Simulation summary

Compound, Space group, System, Method, Remark, Result, lab value
GaAlO₃, "R-3, no. 148", -, DFT-PBEsol, -, crystal density 5.258 g/cm^3; mean nearest-neighbour distance 1.884 Å; a 4.886 Å; c 13.26 Å; average distance from Al to its 6 nearest neighbors 1.918 Å, -
MoWTaS₆, "Cm, no. 8", "nanosheet, 2-layer slab", PBE+D3(BJ), -, WF 5.78 eV, -
MoTaN₂, "P-3m1, no. 164", -, DFT-PBEsol, -, "near-Fermi-level density of states (DOS, window half-width ≈ 0.4 eV) 0.375 states/eV per atom", -
MgCdCl₄, "C2/m, no. 12", "nanosheet, 3-layer slab", PBEsol+D3(BJ), doubtful, direction-averaged hole mass m_h (harmonic mean) 1.905 m0, -
Cu (copper), -, "(001) facet, 5.3 Å slab", DFT-PBE, doubtful: it includes the strain energy of another functional's geometry, E_surf 1.47 J m⁻², Cu (Fm-3m): mean surface energy = 1.65 J/m²
MnNiAl2, P4/mmm, "(110) surface, 7.9 Å film", DFT (LDA), -, calculated band gap 0.00 eV, -
Cs2AgSbI6, P4/mmm, -, PET-MAD-S 1.6 (machine-learned potential), -, volume 44.0 Å³/atom, -
Ir₃RuO₈ (100) surface, "Cmmm, no. 65", 9.5 Å slab, SevenNet-l3i5 (machine-learned potential), -, E_surf 1.23 J m⁻², -
Sn2S3Se, Ima2, "Fe substituting for Sn (next to 5 S and 1 Se), 1 in 8", PBEsol0, -, calculated largest energy gap near the Fermi level 1.711 eV; calculated HOMO-LUMO gap 1.711 eV; net magnetic moment of the simulation cell (spin only) 2 μB; maximum site-projected spin moment 2.493 μB, -
Pt₂GeSi (100) surface, "Pmn2₁, no. 31", 3.6 Å slab, DFT-PBEsol, -, WF 4.90 eV, -
Al₂PAs, "Pmn2₁, no. 31", -, DFT (LDA), -, bulk elastic modulus 81 GPa, -
Nb₂TaTiC₄, "P4mm, no. 99", -, DFT (LDA), -, "near-Fermi-level density of states (DOS, window half-width ≈ 0.2 eV) 0.342 states/eV per atom", -
Ge (germanium), -, "(111) facet, H-capped slab of thickness 16.4 Å", DFT-PBEsol, -, nucleus-to-nucleus film thickness excluding hydrogen atoms 13.84 Å; closest contact distance among atoms other than hydrogen 2.450 Å, -
HgS, P63mc, "(10-10) surface, 7.4 Å film", DFT (LDA), -, electron affinity (EA) 5.16 eV, -
AlPO₄ (aluminum phosphate), "I-4, no. 82", "Ga_Al defect, sublattice concentration 1/5", r²SCANh, -, calculated largest energy gap near the Fermi level 7.106 eV; calculated HOMO-LUMO gap 7.106 eV, undoped AlPO4 (phase not stated): optical gap = 8.1 eV
Al₂BiLaO₆, "R3, no. 146", -, DFT-PBEsol, -, crystal density 7.625 g/cm^3; mean nearest-neighbour distance 2.001 Å; a 5.359 Å; c 13.08 Å; average distance from Bi to its 6 nearest neighbors 2.428 Å; average distance from La to its 6 nearest neighbors 2.545 Å, -
YNbO4, P2/c, "(001) surface, 10.5 Å film", DFT (LDA), -, calculated minimum direct band gap 3.556 eV, "bulk YNbO4 (monoclinic fergusonite, C2/c): band gap = 4.55 eV (powder, UV-vis diffuse reflectance)"
NiPdSi₂, "Pmn2₁, no. 31", -, DFT-PBEsol, -, volume 13.2 Å³/atom, -
CdSe, -, "(10-10) film, about 11 Å thick, with S for the outermost Se", DFT (LDA), -, electron affinity (EA) 4.83 eV, -
HgCdS2, Cm, "neutral Hg vacancy (site 2 of 3), 36-atom cell, from the pure elements", DFT-r2SCAN, doubtful: it includes the strain energy of another functional's geometry, formation energy 3.06 eV, -
PbGe, F-43m, "neutral Ge vacancy, 32-atom cell, Pb-rich", DFT-PBE, -, formation energy 1.17 eV, -
Zn₅S₃Se₂ (11-20) surface, "R3m, no. 160", 7.7 Å slab, PET-MAD-S 1.6 (machine-learned potential), -, E_surf 0.45 J m⁻², -
KSbS₂ (001) surface, "C2/c, no. 15", 11.9 Å slab, DFT-PBE, -, E_surf 0.13 J m⁻², -
4H-zinc sulfide, "P6₃mc, no. 186", -, DFT-HSE06, -, calculated largest energy gap near the Fermi level 3.424 eV; calculated HOMO-LUMO gap 3.424 eV, band gap = 3.85 eV (4H)